Computed values

| formula | symmetry | system | measured | theory | remark | result |
|---|---|---|---|---|---|---|
| sodium germanate (Na$_2$GeO$_3$) | Cmc2$_1$, #36 | +3% biaxial strain in the (001) plane | - | WC | - | electron effective mass 0.42 m_e |
| ordered Ta$_{0.5}$Nb$_{0.5}$C | C2/m, #12 | +1.6% uniaxial strain along [001] | - | PET-OMat-S (machine-learned potential) | - | energy relative to the unstrained cell 3.543 meV/atom; uniaxial stress, positive in tension 6.248 GPa |
| Zr$_3$Si$_3$P$_8$ | P$\bar{6}$, #174 | - | - | PET-OMAD-S (machine-learned potential) | - | lowest optical phonon at the zone centre (negative if imaginary) -144.9 cm⁻¹ |
| CaSnO$_2$ | Pmma, #51 | - | - | HSE06@PBE | - | calculated band gap 1.36 eV |
| vacancy-ordered double perovskite cesium hexabromostannate | - | - | a = 10.79 Å (J1_1 (K2PtCl6 type), diffraction) | r2SCAN | - | density 4.336 g/cm³; mean distance to the nearest neighbour 2.909 Å; lattice constant a 10.98 Å; mean distance from the Cs site to its 12 nearest neighbours 3.883 Å |
| MnBi$_2$Se$_4$ | C2/m, #12 | -1.5% biaxial strain in the (001) plane, other dimensions held | - | r2SCAN | - | calculated band gap 0.68 eV |
| BaSrHf2O6 | P4/mmm | - | - | r2SCAN | - | calculated smallest direct gap 4.120 eV |
| Sr$_2$RuNbO$_6$ | C2/m, #12 | - | - | PBE | doubtful: it includes the strain energy of another functional's geometry | formation energy -2.40 eV/atom |
| zinc-blende cadmium telluride | - | - | volume 34.01 Å³/atom (diffraction) | PBEsol | - | volume 34.2 Å³/atom |
| GaAl$_6$PAs$_6$ | Imm2, #44 | - | - | PET-OMAD-S+D3(BJ) (machine-learned potential) | - | elastic Debye temperature 367.3 K |
| PtCuSn$_2$ | Pnnm, #58 | +3% biaxial strain in the (001) plane | - | WC | - | density of states within about 0.2 eV of the Fermi level 0.391 states/eV per atom |
| LuYO$_3$ | P3m1, #156 | - | - | PBE | - | hole mass (harmonic mean over directions) 0.861 m_e |
| SnSi3 | P3m1 | - | - | GFN1-xTB (tight binding) | - | elastic constant C44 23.56 GPa; Poisson's ratio (Hill average) 0.316; Vickers hardness (empirical estimate) 4.676 GPa; longitudinal speed of sound in a polycrystal 5.743 km/s; transverse speed of sound in a polycrystal 2.977 km/s; elastic Debye temperature 343.4 K |
| TiNbCGe | R3m, #160 | - | - | MS2 | - | volume 13.8 Å³/atom |
| TaGe | P63/mmc | - | - | LDA | without LO-TO splitting | highest zone-center phonon 309 cm-1 |
| NaCrSe$_2$ | R$\bar{3}$m, #166 | - | - | PET-OMat-S (machine-learned potential) | - | lowest optical phonon at the zone centre (negative if imaginary) 117.3 cm⁻¹ |
| Y2ScInN4 | Cm | - | - | PET-OMAD-S+D3(BJ) (machine-learned potential) | - | formation energy -1.51 eV/atom |
| W$_3$Zr$_4$MoSi$_8$ | Pm, #6 | - | - | LDA | - | volume 15.3 Å³/atom |
| MgZnSSe | R3m, #160 | - | - | PET-OMAD-S (machine-learned potential) | - | volume 22.5 Å³/atom |
| Sr$_2$ZrTaO$_6$ | P4/mmm, #123 | on the lattice of Sr2ZrVO6 | - | PBEsol | - | density of states within about 0.2 eV of the Fermi level 0.159 states/eV per atom |
| B1 lanthanum antimonide | - | +2% biaxial strain in the (001) plane | unstrained LaSb (Fm-3m): volume 34.35 Å³/atom (diffraction) | PBE | - | volume 36.3 Å³/atom |
| Pd$_2$Ag | Cmcm, #63 | at 8 GPa | - | PBEsol | - | volume 14.5 Å³/atom |
| Sr$_2$ZrPbO$_6$ | I4/m, #87 | - | - | HSE06@PBE | - | calculated smallest direct gap 4.114 eV |
| IrPt7Ge2Si6 | Pm | - | - | PBE | - | density of states within about 0.4 eV of the Fermi level 0.255 states/eV per atom |